DFT (LDA) predicts that Ge2 N2 O1 in Cmc2$_1$ (+1.12% shear strain between [100] and [010]) has a calculated band gap of 2.93 eV.
DFT-PBEsol gives Ga1 Mg1 Ru1 in Amm2 a volume per atom of 14.6 Å³ per atom.
hybrid DFT (HSE06) gives SrPbMo2O8 in I-4 (-0.8% uniaxial strain along [001]) a calculated smallest direct gap of 4.729 eV, a strain energy of 0.178 meV atom⁻¹ and an axial stress under uniaxial loading (tensile positive) of -0.591 GPa.
r2SCAN+SOC gives Hf2 Mn3 Re1 in R-3m (remark: doubtful) a net spin moment of 0.73 μB per atom.
rVV10 predicts that C$_2$H$_5$N$_3$S$_3$ in Cc (remark: without LO-TO splitting) has an ω$_{max}$(Γ) of 3335 cm^-1.
DFT (r2SCAN) predicts that Co2Ga2Ge in P-3m1 (+1% biaxial strain in the (0001) plane) has a lattice parameter a of 3.991 Å, a cell parameter along the c axis of 4.880 Å, a crystal density of 8.137 g/cm3, a mean nearest-neighbor separation of 2.410 Å, a minimum first-shell distance around Ge of 2.398 Å and a longest Ge–X distance (X = first-shell neighbor) of 2.398 Å.
DFT (r2SCAN) predicts that Cu3 Hg1 Zn1 in C2/c has a DOS within ~0.2 eV of E$_F$ of 0.257 states/eV per atom.
optB88-vdW gives In2 K1 Na1 O2 in Cm a volume per atom of 21.3 Å³ per atom.
hybrid DFT (HSE06) gives Ca1 Ga2 Se2 Te2 in Cccm (+2.4% biaxial strain in the (001) plane) a volume per atom of 29.9 Å³ per atom.
DFT (r2SCAN) predicts that BiF$_3$ (bismuth(III) fluoride) in P6$_3$/mmc (at 10 GPa) has a median optical transition energy of 8.732 eV.
r2SCAN+D3(BJ) gives SiCl3 in R-3 an electron effective mass of 1.44 m_e.
OFR2 predicts that Ag1 Ca1 F4 in I4/mcm (remark: doubtful: it includes the strain energy of another functional's geometry) has a ΔE$_f$ of -2.52 eV per atom.
PET-OMat-S (machine-learned potential) predicts that Ge3 Pt2 Sc2 in Cmcm has a bulk elastic modulus of 118 GPa.
DFT (r2SCAN) predicts that Hf3 Ni4 in I4/mmm (on the lattice of Ti3Ni4) has a mean nearest-neighbor separation of 2.518 Å and a mean distance between the Hf site and its first-shell neighbors of 2.755 Å.
DFT (LDA) gives PrSCl in P4/nmm a largest on-site spin moment of 2.018 Bohr magnetons.
PET-OMAD-S+D3(BJ) (machine-learned potential) predicts that Cd2 In1 Li1 Se4 in I-42m has a ΔE$_f$ of -0.64 eV per atom.
DFT-PBEsol predicts that PdFe2Te4 in C2/m (spins up-down-up-down) has a mean nearest-neighbor separation of 2.576 Å.
rSCAN gives PbSnS2 in Amm2 (+1% biaxial strain in the (001) plane) a harmonic average of the effective mass of holes over crystal directions of 0.223 m_e.
hybrid DFT (HSE06) predicts that Li1 Mo1 Na1 O4 in I-4 has a calculated smallest direct gap of 6.364 eV.
DFT-PBEsol predicts that Ni2 Si2 W1 in I4/mmm (remark: without LO-TO splitting) has an ω$_{max}$(Γ) of 582 cm^-1.
PET-OMAD-S+D3(BJ) (machine-learned potential) predicts that cyclododecasulfur (elemental sulfur) (+1.6% biaxial strain in the (010) plane) has a volume per atom of 23.1 Å³ per atom. In the lab, unstrained S (Pnnm) shows a volume of 26.05 Å³/atom (diffraction).
r2SCAN+D3(BJ)-ATM predicts that Al1 Lu2 O6 Sc1 in C2/m (-1.5% uniaxial strain along [010]) has a calculated smallest direct gap of 4.493 eV.
rev-vdW-DF2 gives Br4 K1 O1 Os1 in C2/m a DOS within ~0.2 eV of E$_F$ of 0.936 states/eV per atom.
DFT-PBEsol gives In4AlP2Sb3 in C2 a ΔE$_f$ of -0.15 eV per atom.
DFT (LDA) predicts that Al1 In1 Ti2 in P4/mmm (+1.6% biaxial strain in the (100) plane) has a volume per atom of 16.9 Å³ per atom.
PET-MAD-S 1.6 (machine-learned potential) predicts that Pd1 Ru3 Sc4 in I4/mmm has a bulk elastic modulus of 123 GPa.
SevenNet-l3i5 (machine-learned potential) gives Co1 Ge1 Ni3 Si3 in R3 (-3% biaxial strain in the (0001) plane) a volume per atom of 11.6 Å³ per atom.
DFT (r2SCAN) predicts that Mg2NiAg in Fm-3m has a DOS within ~0.2 eV of E$_F$ of 0.420 states/eV per atom, an average band velocity magnitude at E$_F$ of 8.081 10⁵ m/s, an arithmetic mean of the Voigt and Reuss shear moduli of 33.23 GPa, a VRH Young's modulus of 87.86 GPa, a second-order elastic constant C$_{11}$ of 100.7 GPa and a second-order elastic constant C$_{12}$ of 73.20 GPa.
DFT (r2SCAN) gives Cs2PtAs2 in Cmcm a volume per atom of 34.5 Å³ per atom.
PBEsol+DMFT gives MoP$_2$ (molybdenum diphosphide) in Cmc2$_1$ a largest long-lived d-shell local moment in the paramagnetic state of 0.079 Bohr magnetons, a maximum short-time (τ = 0) d-shell moment of 1.705 Bohr magnetons and a quasiparticle mass renormalization of 1.079.
RS-DDH predicts that Bi2 Ca1 O6 Ti1 in R3 (at 8 GPa) has an energy at which optical absorption first reaches 10 per micrometre of 4.292 eV, a reflectance R at λ = 589 nm of 17.27 %, an optical constant n at 589 nm of 2.422, an extinction coefficient k at 589 nm of 0.000, an optical constant n at 193 nm of 2.568 and an extinction coefficient k at 193 nm of 1.487.
DFT (r2SCAN) predicts that Co3NiIn12 in Amm2 has a DOS within ~0.4 eV of E$_F$ of 0.433 states/eV per atom.